Computed values

Crystal  Symmetry  Case  Functional  Remark  Result  experiment
ordered PtSi0.75Ge0.25  Pm, no. 6  -  r²SCAN  -  unit-cell edge length a 5.667 Å; cell parameter along the b axis 3.625 Å; lattice constant c 6.008 Å; ρ 12.61 g/cc; mean distance to the closest neighbouring atom 2.424 Å; β (conventional cell) 90.19 degrees  -
Ca2Sc2Si2O  I4/mmm, no. 139  -  r²SCAN  -  unit-cell edge length a 4.318 Å; lattice constant c 15.42 Å; ρ 2.797 g/cc; mean distance to the closest neighbouring atom 2.505 Å  -
ordered MgSe0.5Te0.5  R-3m, no. 166  ε_[1-100] = +1%, uniaxial  r²SCAN  -  unit-cell edge length a 4.065 Å; lattice constant c 19.75 Å; ρ 4.526 g/cc; mean distance to the closest neighbouring atom 2.823 Å; shortest Se–neighbor distance in the first coordination shell 2.790 Å; longest Se–X distance (X = first-shell neighbor) 2.818 Å  -
W3MoS3Se5  P3m1, no. 156  -  r2SCAN+D3(BJ)  -  unit-cell edge length a 3.247 Å; lattice constant c 25.64 Å; ρ 8.076 g/cc; mean distance to the closest neighbouring atom 2.467 Å; shortest W–neighbor distance in the first coordination shell 2.415 Å; longest W–X distance (X = first-shell neighbor) 2.525 Å  -
InAl2S3  C2/m  -  r2SCAN+D3(BJ)  -  unit-cell edge length a 16.90 Å; cell parameter along the b axis 3.623 Å; lattice constant c 9.480 Å; ρ 3.109 g/cc; mean distance to the closest neighbouring atom 2.329 Å; β (conventional cell) 102.8 degrees  -
HfNi2Si2  I4/mmm, no. 139  -  r²SCAN  -  unit-cell edge length a 3.724 Å; lattice constant c 9.623 Å; ρ 8.762 g/cc; mean distance to the closest neighbouring atom 2.371 Å; shortest Hf–neighbor distance in the first coordination shell 2.873 Å; longest Hf–X distance (X = first-shell neighbor) 3.042 Å  -
Sc4La3BiO12  P1, no. 1  +1% (001) biaxial strain  r²SCAN  -  unit-cell edge length a 5.801 Å; cell parameter along the b axis 5.805 Å; lattice constant c 9.909 Å; ρ 6.078 g/cc; mean distance to the closest neighbouring atom 2.139 Å; shortest O–neighbor distance in the first coordination shell 2.028 Å  -
Ge6SiC  R3m, no. 160  -  r²SCAN  -  unit-cell edge length a 3.821 Å; lattice constant c 37.41 Å; ρ 5.011 g/cc; mean distance to the closest neighbouring atom 2.246 Å; shortest Si–neighbor distance in the first coordination shell 1.889 Å; longest Si–X distance (X = first-shell neighbor) 1.889 Å  -
SrCO3  Ama2, no. 40  -  HSE06  -  unit-cell edge length a 8.900 Å; cell parameter along the b axis 6.841 Å; lattice constant c 4.748 Å; ρ 3.392 g/cc; mean distance to the closest neighbouring atom 1.527 Å  SrCO3 (strontianite, Pnma): density = 3.785 g/cm³ (299 K, X-ray cell volume)
orthorhombic CsPbBr3  -  ε_[100] = +1.2%, uniaxial  r²SCAN  -  unit-cell edge length a 9.970 Å; cell parameter along the b axis 4.593 Å; lattice constant c 16.88 Å; ρ 4.983 g/cc; mean distance to the closest neighbouring atom 3.118 Å; shortest Pb–neighbor distance in the first coordination shell 2.865 Å  CsPbBr3 (Pnma): a = 8.255, b = 11.759, c = 8.207 Å (diffraction, on the paper's own axes); unstrained CsPbBr3 (orthorhombic, Pnma): density = 4.87 g/cm³ (300 K)
BaHfP2O8  C2/m, no. 12  ε_[001] = +0.75%, uniaxial  r²SCAN  -  unit-cell edge length a 8.531 Å; cell parameter along the b axis 5.303 Å; lattice constant c 7.950 Å; ρ 4.679 g/cc; mean distance to the closest neighbouring atom 1.681 Å; shortest P–neighbor distance in the first coordination shell 1.512 Å  -
CuCNS  P63mc, no. 186  -  r²SCAN  -  unit-cell edge length a 3.789 Å; lattice constant c 10.91 Å; ρ 2.977 g/cc; mean distance to the closest neighbouring atom 1.469 Å; shortest Cu–neighbor distance in the first coordination shell 1.884 Å; longest Cu–X distance (X = first-shell neighbor) 1.884 Å  a = 3.856, c = 10.97 Å (β, 2H, single crystal, X-ray diffraction); CuCNS (phase not stated): density = 2.85 g/cm³ (288 to 298 K)
ordered Mg0.4Zn0.6Te  I-4m2, no. 119  ε_[110] = +0.75%, uniaxial  r²SCAN  -  unit-cell edge length a 4.418 Å; lattice constant c 31.42 Å; ρ 4.779 g/cc; mean distance to the closest neighbouring atom 2.690 Å; shortest Zn–neighbor distance in the first coordination shell 2.665 Å; longest Zn–X distance (X = first-shell neighbor) 2.668 Å  -
H4NF-I  -  at 3 GPa  HSE06  -  unit-cell edge length a 4.310 Å; lattice constant c 6.955 Å; ρ 1.099 g/cc; mean distance to the closest neighbouring atom 1.130 Å; shortest N–neighbor distance in the first coordination shell 1.038 Å; longest N–X distance (X = first-shell neighbor) 1.038 Å  H4NF (hP4, P63mc) at ambient pressure: a = 4.44 Å; H4NF (hexagonal, P63mc) at ambient pressure: density = 1.009 g/cm³
InAlN2  P3m1  -1% biaxial strain in the (11-20) plane  r²SCAN  -  unit-cell edge length a 3.291 Å; lattice constant c 5.402 Å; ρ 5.517 g/cc; mean distance to the closest neighbouring atom 1.940 Å; shortest In–neighbor distance in the first coordination shell 2.089 Å; longest In–X distance (X = first-shell neighbor) 2.170 Å  -
Cs2PbCl2Br2  I4/mmm, no. 139  -  r²SCAN  -  unit-cell edge length a 5.659 Å; lattice constant c 18.16 Å; ρ 4.019 g/cc; mean distance to the closest neighbouring atom 3.099 Å  -
NiCuAl2  Cm, no. 8  -  PBEsol  -  unit-cell edge length a 8.815 Å; cell parameter along the b axis 2.880 Å; lattice constant c 4.134 Å; ρ 5.888 g/cc; mean distance to the closest neighbouring atom 2.481 Å; β (conventional cell) 108.7 degrees  -
TiFe2Co2Au  Imm2, no. 44  +1% (001) biaxial strain  r²SCAN  doubtful  unit-cell edge length a 4.860 Å; cell parameter along the b axis 4.871 Å; lattice constant c 6.691 Å; ρ 9.948 g/cc; mean distance to the closest neighbouring atom 2.517 Å; shortest Fe–neighbor distance in the first coordination shell 2.393 Å  -
SrGa4O7  C2/c  +1.6% uniaxial strain along [001]  HSE06  -  unit-cell edge length a 13.47 Å; cell parameter along the b axis 9.201 Å; lattice constant c 5.810 Å; ρ 4.595 g/cc; mean distance to the closest neighbouring atom 1.882 Å; shortest O–neighbor distance in the first coordination shell 1.800 Å  SrGa4O7 (C2/c): a = 13.462, b = 9.22, c = 5.708 Å (powder XRD, on the paper's own axes)
RuIr5  Cmmm, no. 65  +3% (001) biaxial strain  r²SCAN  -  unit-cell edge length a 3.947 Å; cell parameter along the b axis 11.85 Å; lattice constant c 3.746 Å; ρ 20.14 g/cc; mean distance to the closest neighbouring atom 2.707 Å; shortest Ru–neighbor distance in the first coordination shell 2.717 Å  -
YCo2Ge2  I4/mmm, no. 139  +3% (001) biaxial strain  r²SCAN  -  unit-cell edge length a 4.041 Å; lattice constant c 9.815 Å; ρ 7.296 g/cc; mean distance to the closest neighbouring atom 2.494 Å; shortest Ge–neighbor distance in the first coordination shell 2.335 Å; longest Ge–X distance (X = first-shell neighbor) 2.566 Å  unstrained YCo2Ge2 (ThCr2Si2-type tetragonal, I4/mmm): a = 3.97, c = 10.06 Å (300 K, powder x-ray diffraction)
MgCo2B2  I4/mmm, no. 139  -  r²SCAN  -  unit-cell edge length a 3.435 Å; lattice constant c 8.157 Å; ρ 5.651 g/cc; mean distance to the closest neighbouring atom 2.108 Å  -
PtNi5  P-6m2, no. 187  +1.5% (0001) biaxial strain  PBEsol  -  unit-cell edge length a 2.604 Å; lattice constant c 11.95 Å; ρ 11.57 g/cc; mean distance to the closest neighbouring atom 2.457 Å; shortest Pt–neighbor distance in the first coordination shell 2.604 Å; longest Pt–X distance (X = first-shell neighbor) 2.631 Å  -
LuBiO3  R-3, no. 148  -  r²SCAN  -  unit-cell edge length a 5.924 Å; lattice constant c 14.68 Å; ρ 9.643 g/cc; mean distance to the closest neighbouring atom 2.202 Å; shortest Lu–neighbor distance in the first coordination shell 2.188 Å; longest Lu–X distance (X = first-shell neighbor) 2.302 Å  -
La2PtCu  Amm2  -2.4% biaxial strain in the (100) plane  r²SCAN  -  unit-cell edge length a 4.700 Å; cell parameter along the b axis 3.922 Å; lattice constant c 10.78 Å; ρ 8.964 g/cc; mean distance to the closest neighbouring atom 2.952 Å; shortest Cu–neighbor distance in the first coordination shell 2.881 Å  -
CuSbTe  C2/c, no. 15  -  r²SCAN  doubtful: two programs disagree under PBEsol  unit-cell edge length a 11.71 Å; cell parameter along the b axis 4.449 Å; lattice constant c 12.38 Å  -
KN3  R-3m  -  HSE06  -  unit-cell edge length a 4.221 Å; lattice constant c 16.24 Å; ρ 1.612 g/cc; mean distance to the closest neighbouring atom 1.600 Å  KN3 (I4/mcm): density = 2.038 g/cm³
Cu2SiS2Te  Imm2, no. 44  at 12 GPa  HSE06  -  unit-cell edge length a 3.757 Å; cell parameter along the b axis 10.81 Å; lattice constant c 5.328 Å; ρ 5.324 g/cc; mean distance to the closest neighbouring atom 2.183 Å  -
SiO2  Ibam  -  r²SCAN  -  unit-cell edge length a 4.849 Å; cell parameter along the b axis 10.77 Å; lattice constant c 8.929 Å; ρ 2.568 g/cc; mean distance to the closest neighbouring atom 1.609 Å; shortest O–neighbor distance in the first coordination shell 1.607 Å  SiO2 (hexagonal): density = 2650 kg/m³ (298 K)
ordered Mg0.5Cd0.5Te  Pmn21, no. 31  -  r²SCAN  -  unit-cell edge length a 4.609 Å; cell parameter along the b axis 7.957 Å; lattice constant c 7.533 Å; ρ 4.712 g/cc; mean distance to the closest neighbouring atom 2.808 Å; average distance from Cd to its 4 nearest neighbors 2.840 Å  -
stannite-type CuMn2InSe4  I-42m, no. 121  -  HSE06  -  unit-cell edge length a 5.866 Å; lattice constant c 11.78 Å; ρ 4.950 g/cc; mean distance to the closest neighbouring atom 2.504 Å; shortest Mn–neighbor distance in the first coordination shell 2.555 Å; longest Mn–X distance (X = first-shell neighbor) 2.555 Å  a = 5.811, c = 11.574 Å (powder X-ray diffraction)
ZrAg4  I4/m, no. 87  -  r²SCAN  doubtful: the k-mesh, or the interpolation on it, may be too coarse  unit-cell edge length a 6.636 Å; lattice constant c 4.080 Å  -